Computed values

## (0001)-oriented SnMnTeO6 surface [P321]
r2SCAN results
E_surf: 1.12 J/m²

## CuPt-ordered GaAlAs2 [R3m]
G0W0 with spin-orbit coupling results
calculated band gap: 1.89 eV

## Th2Pd2Sb [P4/mbm], neutral Th vacancy
r2SCAN results
net magnetic moment of the vacancy supercell relative to the pristine supercell: 0.00 Bohr magnetons

## Os2Th4I3 [P-3m1]
r2SCAN+rVV10 results
volume: 32.3 Å³ per atom

## CaGeP2O8 [C2/c]
HSE06 results
calculated Eg^dir: 6.67 eV
bandgap calculated with spin–orbit coupling (SOC): 6.44 eV

## NiGd2BaO5 [Immm]
r2SCAN+U results
volume: 14.1 Å³ per atom
measured: volume = 14.07 Å³/atom (diffraction)

## Cr3AgO8 [C2/m]
HSE06 results
maximum magnetic moment on an individual atom: 2.38 Bohr magnetons
Js: 0.00 T
energy change from FM to the most stable non-FM ordering: -5 meV per magnetic atom

## LiGeSbSe3 [P1]
r2SCAN+rVV10 results
net magnetic moment μ: 0.00 Bohr magnetons per atom